Calculations on silver indium selenide (R-3m) (-0.75% uniaxial deformation along [1-100]) with HSEsol yield a volume of 21.7 Å³/atom. Measurements on unstrained AgInSe2 (I-42d) find a volume of 27.00 Å³/atom (diffraction).
Calculations on Al4PAs2Sb (P-42m) with PBEsol yield a lowest optical phonon at the zone centre (negative if imaginary) of 80.21 cm⁻¹, a mean lattice thermal conductivity at 300 K of 35.05 W/(m K), a lattice thermal conductivity across the c axis at 300 K of 34.41 W/(m K), a lattice thermal conductivity along the c axis at 300 K of 36.34 W/(m K) and a mean lattice thermal conductivity at 300 K with a single isotope of each element of 35.66 W/(m K).
With PBEsol, we obtain for CuHgNaSSe3Si (P1) a volume of 23.6 Å³/atom.
Calculations on Ni3Si (Pm-3m) with PBEsol (remark: doubtful) yield an electron-phonon coupling constant λ of 0.108 and an electrons' mean free path at 300 K of 10.91 nm.